Simulation summary

SnBiSbTe4 in R-3m, sheet, 1 layer by optB86b-vdW → IP 5.10 eV
YAlO3 in R-3c, #167 by RPBE → atomic volume 10.6 Å³ per atom [experimental value: YAlO3 (P63/mmc): volume 12.34 Å³/atom (diffraction)]
ordered Ga1.5Al0.5AsBi in Cm, #8, (010) surface plane, 8.6 Å thick by GGA-PBE → IP 4.56 eV
α-NiS in P6_3/mmc, #194, (11-20) surface plane, 3.4 Å thick by GGA-PBEsol → density of electronic states g(E) within roughly 0.4 eV on either side of the Fermi level 1.025 states/eV per atom
AlBNP in P3m1, #156 by HSE06@PBE → theoretical E_gap 2.13 eV
Ca3PbF8 in Pm-3m, #221, Cl substitutional on F, site fraction 1/16 by rev-vdW-DF2 (remark: doubtful: it includes the strain energy of another functional's geometry) → substitutional energy 3.14 eV
ordered Cd0.4Hg0.2Zn0.4S in R3m, #160 by Stillinger-Weber (force field) → elastic tensor component C44 29.45 GPa, polycrystalline Poisson's ratio ν (Hill average) 0.304, polycrystalline longitudinal elastic wave velocity vl 4.883 km/s, transverse wave speed cT in a polycrystalline solid 2.590 km/s, θD from elastic constants 304.2 K
CSi4 in C2/m, #12, (010) surface plane, 3.5 Å thick by r²SCAN → density of electronic states g(E) within roughly 0.2 eV on either side of the Fermi level 0.194 states/eV per atom
ordered Ta0.5Nb0.5As0.5P0.5 in Imm2, #44, (010) surface plane, 8.5 Å thick by r²SCAN → density of electronic states g(E) within roughly 0.2 eV on either side of the Fermi level 0.643 states/eV per atom
ordered In0.6Al0.4P0.2As0.8 in R3m, #160 by SevenNet-0 (machine-learned potential) → bulk modulus B0 51 GPa
B19 WIr in Pmma by r²SCAN → density of electronic states g(E) within roughly 0.2 eV on either side of the Fermi level 0.599 states/eV per atom, mean magnitude of the group velocity on the Fermi surface 5.606 10⁵ m/s
SnGeSi in C2/m, #12, (001) surface plane, 16.0-Å-thick slab passivated with hydrogen by GGA-PBEsol → slab thickness between the outermost non-H nuclei 15.44 Å, closest contact distance among atoms other than hydrogen 2.344 Å
zinc-blende AlP by LDA → atomic volume 20.2 Å³ per atom
ordered Zr0.5Ti0.5S1.5Se0.5 in P3m1, #156 by r2SCAN+D3(BJ) → cell parameter a 3.581 Å, c lattice constant 11.70 Å
MgZnSiO4 in Imma, #74 by MACE-MPA-0 (machine-learned potential) → atomic volume 9.9 Å³ per atom
Al2NP in P3m1, #156, Se substitutional on P, site fraction 1/9 by WC (remark: doubtful: it includes the strain energy of another functional's geometry) → substitutional energy 0.12 eV